First-principles data

| Crystal | Space group | Case | Method | Remark | Volume [Å³/atom] | experimental value |
|---|---|---|---|---|---|---|
| orthorhombic CoIrGeSi | Pmn21 | - | DFT-PBE | - | 14.0 | - |
| LiAgCl2 | R-3m | -2% uniaxial strain along [0001] | PET-MAD-S 1.6 (machine-learned potential) | - | 19.2 | - |
| tetragonal ordered BaHf0.5Zr0.5P2 | P4mm | +1% biaxial strain in the (001) plane | PET-OMAD-S (machine-learned potential) | - | 27.9 | - |
| trigonal HfTiNbN3 | P3m1 | - | PET-OMat-S (machine-learned potential) | - | 10.8 | - |
| monoclinic ordered SnS1.25Te0.25Se0.5 | Cm | - | optB88-vdW | - | 26.8 | - |
| cubic Ag2S (silver sulfide) | Pn-3m | - | DFT-PBEsol | - | 25.3 | Ag2S (P21/c): volume = 17.97 Å³/atom (diffraction) |
| cubic lead titanate | - | - | PET-OMAD-S (machine-learned potential) | - | 12.0 | PbTiO3 (P4mm): volume = 12.63 Å³/atom (diffraction) |
| monoclinic RuCo3Ge2Si2 | Cm | -1% biaxial strain in the (001) plane | DFT-PBEsol | - | 12.6 | - |
| Bi2AlFeO6 | R3 | +1.5% uniaxial strain along [0001] | MACE-MPA-0 (machine-learned potential) | not the ground state | 12.5 | - |
| hexagonal NbW2MoS8 | P-6m2 | - | r2SCAN+rVV10 | - | 18.4 | - |
| A-type yttrium oxide | P-3m1 | - | DFT-r2SCAN | - | 13.5 | Y2O3 (Ia-3): volume = 14.87 Å³/atom (diffraction) |
| monoclinic ZrGe3Si2N8 | Pm | - | PET-MAD-S 1.6 (machine-learned potential) | - | 12.4 | - |
| rhombohedral ordered RuGe0.25Si0.75 | R3 | -1.2% uniaxial strain along [0001] | PET-OMat-S (machine-learned potential) | - | 13.5 | - |
| GaN (gallium nitride) | - | at 1.5 GPa | GFN1-xTB (tight binding) | - | 12.8 | GaN (P63mc) at ambient pressure: volume = 11.52 Å³/atom (diffraction) |
| PtNi3Al4 | P4/mmm | - | MACE-MPA-0 (machine-learned potential) | - | 12.6 | - |
| TlCoTiF7 | Cmcm | - | PBE+U | - | 13.9 | - |
| trigonal ordered Ge1.5Si0.5C | P3m1 | at 8 GPa | DFT-r2SCAN | - | 15.5 | - |
| L12 Pd3Fe | - | +1.2% biaxial strain in the (001) plane | PET-OMat-S (machine-learned potential) | - | 14.8 | - |
| rhombohedral Cs2IrCl3I3 | R3m | - | DFT-PBE | - | 39.4 | - |
| trigonal Co5CuSn6 | P-3m1 | - | MS2 | - | 16.7 | - |
| orthorhombic TaTi2Al6 | C222 | - | EAM (force field) | - | 17.7 | - |
| cubic KCu3MnS4 | P-43m | - | revPBE | - | 22.5 | - |
| CoNi3Ge2Si2 | Pmm2 | -2.4% uniaxial strain along [010] | DFT-PBEsol | - | 11.9 | - |
| AuCrTe2 | P-3m1 | +2% biaxial strain in the (11-20) plane | PET-OMat-S (machine-learned potential) | - | 24.1 | - |